Calculated properties

With HSE06, we obtain for orthorhombic La₄GePTe₂ [Imma] (Imma order with 62% unlike pairs) a theoretical VBM–CBM gap of 0.00 eV.

Calculations on monoclinic SbB₃P₃As [Cm] with r2SCAN yield an electronic DOS in a window of about ±0.2 eV centered on the Fermi energy of 0.152 states/eV per atom.

With r2SCAN, we obtain for tetragonal Ti₃Mo₅ [P4/mmm] an electronic DOS in a window of about ±0.2 eV centered on the Fermi energy of 1.061 states/eV per atom, an arithmetic mean of the Voigt and Reuss shear moduli of 56.00 GPa, a Young's modulus (Voigt–Reuss–Hill average) of 153.3 GPa, an elastic stiffness c11 of 344.3 GPa, an elastic stiffness c12 of 117.4 GPa and an elastic stiffness c13 of 132.8 GPa.

Calculations on tetragonal SrBaHf₂O₆ [P4/mmm] with r2SCAN yield an electron effective mass m* of 0.48 mₑ.

Calculations on monoclinic SrLaAgZn [Pm] (Pm order with 75% unlike pairs) with PET-MAD-S 1.6 (machine-learned potential) yield an energy relative to the Amm2 ordering of -7.762 meV per atom.

With r²SCAN+D4, we obtain for orthorhombic C₂HCl₅ [Pnma] (+2.4% uniaxial strain along [001]) an electron effective mass m* of 1.75 mₑ.

Calculations on cubic VCd₃ [Pm3̄m] with PBEsol yield a volume of 18.8 A^3/atom.

Calculations on monoclinic ZnYGaSe₂Te₂ [C2] with PBEsol yield a formation energy of -0.76 eV/atom.

With LDA, we obtain for Pd a volume of 14.2 A^3/atom. Experiment gives it a volume of 14.75 Å³/atom (diffraction).

With B3PW91, we obtain for monoclinic C₁₀H₄Cl₂N₄Se₄ [P2₁/c] (on the lattice of C10H4Cl2N4S4) a theoretical VBM–CBM gap of 2.43 eV.

With HSE06, we obtain for Na6Si2O7 [C2/m] (remark: doubtful: it includes the strain energy of another functional's geometry) a formation energy of -2.18 eV/atom. As measured, Na6Si2O7 (phase not stated) has a formation enthalpy of -3632 kJ/mol, or -2.5095 eV/atom (298 K).

Calculations on orthorhombic CO₂ [Cmce] (at 2 GPa) with optB86b-vdW (remark: doubtful: the result may have an error that comes from the set-up or the analysis) yield an electron effective mass m* of 1.01 mₑ.